First-principles data

According to PW91, GdAuAl₃ [I4mm, No. 107] (remark: doubtful) has a density of states within about 0.2 eV of the Fermi level of 0.299 states/eV per atom and a spin polarisation near the Fermi level of -21.72 %.
According to PBE+D3(BJ), nevskite (BiSe) has a volume of 29.1 Å³ per atom. In the lab, BiSe (Fm-3m) shows a volume of 26.87 Å³/atom (diffraction).